3C-SiC in F-43m by DFT (PBE) -> calculated band gap 1.4 eV [experiment: band gap = 2.3 eV (β (cubic, 3C))]
rhombohedral KNbO$_3$ in R3m, (0001) biaxial strain, ε = -1% by DFT (PBEsol) -> volume 13 Å³ per atom [experiment: unstrained KNbO3 (P4mm): volume = 12.98 Å³/atom (diffraction)]
LuIn2AlO6 in R3 by DFT (PBE) (remark: doubtful: it includes the strain energy of another functional's geometry) -> energy of formation -2.3 eV per atom
AgIn$_4$AuSn$_4$ in C2, at the lattice parameters of CuIn$_4$AuSn$_4$ by LAK -> density of states within about 0.2 eV of the Fermi level 0.365 states/eV per atom